First-principles data

We ran r²SCAN+D3(BJ) on a P atom occupying a S lattice site (P_S) (site 4 of 6) in ZrSn3S6Se2 [P3m1, trigonal] (1 of 18 replaced) and found that its calculated widest band gap in the vicinity of the Fermi level is 0.351 eV and its calculated gap between the highest occupied and lowest unoccupied levels is 0.351 eV. When Sc2S3 [R-3c] is calculated with LAK, the calculated widest band gap in the vicinity of the Fermi level is 2.177 eV and the calculated gap between the highest occupied and lowest unoccupied levels is 2.177 eV. In experiments on Sc2S3 (Fddd), the band gap is 2.8 eV. We ran mTASK on Li5PS [P4/mmm, tetragonal] and found that its calculated widest band gap in the vicinity of the Fermi level is 3.365 eV and its calculated gap between the highest occupied and lowest unoccupied levels is 3.365 eV. When a neutral Zr vacancy (V_Zr) in Y2ZrO5 [C2/c, monoclinic] (periodic cell with 32 atoms) is calculated with DD-r²SCANH (remark: doubtful: a hybrid seldom loses a moment, so this one has probably kept a false state from its start), the calculated widest band gap in the vicinity of the Fermi level is 3.621 eV, the calculated gap between the highest occupied and lowest unoccupied levels is 3.621 eV, the net magnetic moment of the simulation cell (spin only) is 0.000 μB and the max. atomic spin moment ms is 0.000 μB. We ran DFT-HSE06 on a Pt atom occupying a Ge lattice site (Pt_Ge) in spinel magnesium orthogermanate (1 of 8 replaced) (remark: doubtful) and found that its calculated widest band gap in the vicinity of the Fermi level is 1.381 eV. In the lab, Mg2GeO4 (spinel, Fd-3m) shows an optical gap of 5.1 eV (film, spectroscopic ellipsometry). We ran DFT-r2SCAN on In6AlPAs6 [Imm2, orthorhombic] and found that its calculated widest band gap in the vicinity of the Fermi level is 0.399 eV and its calculated gap between the highest occupied and lowest unoccupied levels is 0.399 eV. We ran DFT-HSE06 on RbAg3CdC6N6 [P312] and found that its calculated widest band gap in the vicinity of the Fermi level is 3.836 eV and its calculated gap between the highest occupied and lowest unoccupied levels is 3.836 eV. We ran PBEsol+SOC on a Cr atom occupying a Si lattice site (Cr_Si) in thortveitite-type YPS (doped with 25% chromium) (remark: doubtful) and found that its calculated widest band gap in the vicinity of the Fermi level is 1.881 eV. When neutral Li in an interstitial position (Li_i) in RbScCr2O8 [C2/m, monoclinic] (periodic cell with 36 atoms) is calculated with DFT-PBEsol (remark: doubtful: the moment doesn't fit the electron count, so bands are partly filled on this k-mesh), the calculated widest band gap in the vicinity of the Fermi level is 2.351 eV and the calculated gap between the highest occupied and lowest unoccupied levels is 0.000 eV. We ran RS-DDH on SrAl2S4 [Cccm] and found that its calculated widest band gap in the vicinity of the Fermi level is 5.661 eV and its calculated gap between the highest occupied and lowest unoccupied levels is 5.661 eV. When a neutral S vacancy (next to 1 Sn and 2 W) in a sheet of SnWMoS6 (27-atom cell) is calculated with LAK, the calculated widest band gap in the vicinity of the Fermi level is 0.658 eV and the calculated gap between the highest occupied and lowest unoccupied levels is 0.658 eV. When CdHgGeSe4 [I-4, tetragonal] is calculated with AM05, the calculated widest band gap in the vicinity of the Fermi level is 0.767 eV and the calculated gap between the highest occupied and lowest unoccupied levels is 0.767 eV. When K2NaRhF6 [Fm-3m, cubic] is calculated with DFT-PBEsol, the calculated widest band gap in the vicinity of the Fermi level is 1.980 eV and the calculated gap between the highest occupied and lowest unoccupied levels is 1.980 eV. When Hg substituting for Sb (3-fold site) in stibnite Sb2S3 [Pnma] (1 in 16) is calculated with HSE06+D3(BJ), the calculated widest band gap in the vicinity of the Fermi level is 1.491 eV, the calculated gap between the highest occupied and lowest unoccupied levels is 0.029 eV, the net magnetic moment of the simulation cell (spin only) is 1 μB and the max. atomic spin moment ms is 0.108 μB. When undoped Sb2S3 (orthorhombic, Pnma) is measured, the band gap is 1.72 eV (298 K, direct). When ordered In0.5Ga0.5S0.5Se0.5 [R3m, rhombohedral] is calculated with HSE06+D3(BJ), the calculated widest band gap in the vicinity of the Fermi level is 1.450 eV and the calculated gap between the highest occupied and lowest unoccupied levels is 1.450 eV. When a Bi atom occupying a Sb lattice site (Bi_Sb) in Sr2ScSbO6 [C2/m, monoclinic] (1 of 4 replaced) is calculated with DFT-HSE06, the calculated widest band gap in the vicinity of the Fermi level is 4.200 eV and the calculated gap between the highest occupied and lowest unoccupied levels is 4.200 eV. When In3Al3As2Sb4 [Cm, monoclinic] is calculated with DFT-HSE06, the calculated widest band gap in the vicinity of the Fermi level is 0.433 eV and the calculated gap between the highest occupied and lowest unoccupied levels is 0.433 eV. When Zr substituting for Bi in Ba2BiNbO6 [C2/c] (1 in 4) is calculated with DD-RSH-CAM, the calculated widest band gap in the vicinity of the Fermi level is 2.078 eV, the calculated gap between the highest occupied and lowest unoccupied levels is 1.590 eV, the net magnetic moment of the simulation cell (spin only) is 1 μB and the max. atomic spin moment ms is 0.509 μB. Experimentally, Ba2BiNbO6 (double perovskite, R-3) has a band gap of 2.8 eV (film, 300 K, UV-vis-NIR absorption). When a Bi atom occupying a Ti lattice site (Bi_Ti) in tetragonal strontium titanium trioxide (1 of 8 replaced) is calculated with DFT-HSE06, the calculated widest band gap in the vicinity of the Fermi level is 1.606 eV and the calculated gap between the highest occupied and lowest unoccupied levels is 0.000 eV. As measured, undoped SrTiO3 (I4/mcm) has a band gap of 3.2 eV (single crystal, 4.2 K, spectroscopic ellipsometry). We ran HSE12 on a vanadium atom occupying a Si lattice site in orthorhombic zinc silicon nitride [Pna21, orthorhombic] (1 of 8 replaced) and found that its calculated widest band gap in the vicinity of the Fermi level is 3.412 eV, its calculated gap between the highest occupied and lowest unoccupied levels is 3.412 eV, its net magnetic moment of the simulation cell (spin only) is 1 μB and its max. atomic spin moment ms is 0.833 μB. We ran DFT-HSE06 on Cd3Se2Te [Fdd2, orthorhombic] and found that its calculated widest band gap in the vicinity of the Fermi level is 1.415 eV and its calculated gap between the highest occupied and lowest unoccupied levels is 1.415 eV. We ran TASK on a neutral O vacancy (V_O) (next to 1 Cd, 1 Mg and 2 Sn) in ordered Mg1.5Cd0.5SnO4 [Imm2, orthorhombic] (periodic cell with 28 atoms) and found that its calculated widest band gap in the vicinity of the Fermi level is 2.220 eV and its calculated gap between the highest occupied and lowest unoccupied levels is 2.220 eV. We ran DD-RSH-CAM on K4ThO4 [C2/m] and found that its calculated widest band gap in the vicinity of the Fermi level is 4.405 eV and its calculated gap between the highest occupied and lowest unoccupied levels is 4.405 eV. We ran DFT-HSE06 on InGa2AlP4 [P3m1] and found that its calculated widest band gap in the vicinity of the Fermi level is 1.882 eV and its calculated gap between the highest occupied and lowest unoccupied levels is 1.882 eV.